Calculated properties

Calculations on a (1 1 0)-oriented surface of cubic BN (9.0 Å film) with PBE yield an ionisation energy of 6.66 eV.

Calculations on a sheet of Hf2ZrTiS8 in C2/m (1 layer) with PBE+D3(BJ) yield an ionisation energy of 6.18 eV.

With LDA, we obtain for Fe2CoNi in Pmmm a net magnetic moment μ of 1.69 μB/atom.

Calculations on a (1 0 0)-oriented surface of GdCuAs2 in P4/nmm (5.9 Å film) with PBE yield an E_vac − E_F of 4.30 eV.

With PBE, we obtain for TiCr3Fe4S8 in P-3m1 (remark: not the ground state; doubtful: the cell and its end members may not have kept one structure) an enthalpy of mixing ΔH_mix from the P-3m1 end members TiFeS2 and CrFeS2 of 1.619 meV atom⁻¹.

Calculations on Cu(Mn) in MnFe2NiB2 in Fmm2 (1 in 6) with LDA yield an electronic DOS in a window of about ±0.4 eV centered on the Fermi energy of 0.898 states/eV per atom, a spin polarization ratio near the Fermi energy of 2.20 %, a total magnetic moment per cell of 25.34 μB and a largest single-site spin moment (m_max) of 1.922 μB.

Calculations on LiAgTa2O6 in R32 with PBEsol (remark: doubtful: the cell and its end members may not have kept one structure) yield an enthalpy of mixing ΔH_mix from the R-3c end members AgTaO3 and LiTaO3 of 17.76 meV atom⁻¹.

With PET-MAD-S 1.6 (machine-learned potential), we obtain for a (0 0 1)-oriented surface of ZrB12 in Fm-3m (3.7 Å film) a surface energy of 3.52 J/m².

With PBE, we obtain for V(N)[0] (next to 6 Sc) in Sc2GaAlN4 in R3m (32-atom cell, from the pure elements) a defect formation energy of 3.99 eV.

Calculations on GaAlAsSb in P3m1 with PET-OMAD-S (machine-learned potential) yield an E_f of -0.19 eV/atom.

Calculations on the (10-10) surface of Mg3Li2Au in P-3m1 (4.0 Å film) with PBEsol yield a surface energy of 0.82 J/m².

With PBE, we obtain for SiGe in Iba2 a cell volume per atom of 20.1 Å3/atom.

With r²SCAN+rVV10, we obtain for a two-dimensional crystal of HfTaPtSe6 in Cm (1 layer) (remark: doubtful) an E_vac − E_F of 4.68 eV.

Calculations on a sheet of WMoTe4 in Pmn21 (1 layer) with rev-vdW-DF2 (remark: doubtful: it includes the strain energy of another functional's geometry) yield an E_f of -0.05 eV/atom.

With vdW-DF2, we obtain for RhCoAl2 in P4/mmm (remark: doubtful: it includes the strain energy of another functional's geometry) an E_f of -0.74 eV/atom.

With LDA, we obtain for the (001) surface of rock-salt LiBr in Fm-3m (16.2 Å film) an electron affinity (EA) of 1.77 eV.

Calculations on Au(Pd) (8-fold site) in CaPd5 in P6/mmm (1 in 30) with PBEsol yield an electronic DOS in a window of about ±0.4 eV centered on the Fermi energy of 0.805 states/eV per atom.

Calculations on H(O) (site 1 of 2) in GeHfO4 in P6_3mc (1 in 24) with PBEsol yield a calculated largest E_g near the Fermi energy of 3.142 eV and a calculated energy of the lowest unoccupied state relative to the highest occupied state of 0.701 eV.

With PBEsol, we obtain for CaH12O6I2 in P321 a calculated largest E_g near the Fermi energy of 3.304 eV and a calculated energy of the lowest unoccupied state relative to the highest occupied state of 3.304 eV.

With HSE06, we obtain for the (010) surface of Pb3Sn2Se2Te3 in Imm2 (6.3 Å film) a calculated smallest direct gap of 1.078 eV.

Calculations on a two-dimensional crystal of Hf2Se3S in Cm (2 layers) with PBEsol yield an electron affinity (EA) of 5.25 eV.

With PBE, we obtain for the (10-10) surface of ZrTaN2 in P-3m1 (10.4 Å film) an E_vac − E_F of 4.00 eV.

Experimentally, MgZnO2 (alloy, P63mc) has a band gap of 4.5 eV (film). Calculations on a neutral O vacancy (site 6 of 6) in MgZnO2 in P3m1 (36-atom cell) with HSE06@PBE yield a calculated largest E_g near the Fermi energy of 2.229 eV and a calculated energy of the lowest unoccupied state relative to the highest occupied state of 2.229 eV.

Calculations on a vanadium substitutional on tantalum in TaWSi4 in Cmmm (1 in 6) with r2SCAN yield an electronic DOS in a window of about ±0.4 eV centered on the Fermi energy of 0.244 states/eV per atom.